PtSn3S7Se (R3m), +1% [0001] uniaxial strain, lateral dimensions fixed; GGA-PBEsol (remark: doubtful); mean electronic relative permittivity 8.243; long-wavelength refractive index (mean over directions) 2.871
NiCoFeMn (P2/m), -2.25% biaxial strain parallel to (001); MACE-MPA-0 (machine-learned potential); energy relative to the unstrained cell 12.31 meV/atom; mean in-plane stress, positive in tension -8.528 GPa
NbCd2 (Fddd); GGA-PBEsol; density of states within about 0.4 eV of the Fermi level 0.628 states/eV per atom
GeO2 (P6_3/mmc); r2SCAN meta-GGA; volume 20.8 Å³/atom; vs experiment: GeO2 (P42/mnm): volume = 9.26 Å³/atom (diffraction)
TlGaSSe (P3m1), +2.25% biaxial strain in the (0001) plane; PET-OMAD-S+D3(BJ) (machine-learned potential); volume 25.0 Å³/atom
TaWSeTe3 (P3m1); GGA-PBE (remark: doubtful: it includes the strain energy of another functional's geometry); formation energy -0.34 eV/atom
D022 Pd3Ta (I4/mmm); GGA-PBEsol; volume 14.9 Å³/atom; vs experiment: volume = 15.01 Å³/atom (diffraction)
Hf2LaNaO6 (P4/mmm); GGA-PBEsol (remark: doubtful); hole mass (harmonic mean over directions) 1.614 m_e
GeSSe (P3m1); PET-OMAD-S+D3(BJ) (machine-learned potential); elastic constant C44 13.50 GPa
wurtzite AlSb; GW (G₀W₀@PBE); theoretical band gap 1.68 eV; vs experiment: AlSb (F-43m): band gap = 1.63 eV (300 K)
AgCuNiSn (F-43m); GGA-PBEsol; lattice constant a 6.190 Å; density 9.769 g/cm³; mean distance to the nearest neighbour 2.680 Å
PtSe (P4_2/mmc); r2SCAN meta-GGA; density 10.51 g/cm³; mean distance to the nearest neighbour 2.440 Å; lattice constant a 3.669 Å; lattice constant c 6.433 Å; mean distance from the Se site to its 4 nearest neighbours 2.440 Å
YAlO3 (Pnma); GGA-PBEsol; energy relative to the R-3c structure -33.58 meV/atom
Be3Cd3SSe5 (P3m1); r2SCAN meta-GGA; theoretical smallest direct gap 1.410 eV
L12 ZnPt3 (Pm-3m); GGA-PBE; formation energy -0.32 eV/atom
Sn2ZnCdO6 (R3), R3 ordering, 46% unlike pairs; GGA-PBE; volume 12.7 Å³/atom